Calculated properties

1. KSb (P21/c): DFT-LDA E_form -0.46 eV atom⁻¹ [measured: formation enthalpy -82.42 kJ/mol (298.15 K, National Bureau of Standards selected value)]
2. CdFe2O4 spinel ferrite: AM05 (remark: in its own antiferromagnetic order) net magnetization 0.00 μB/atom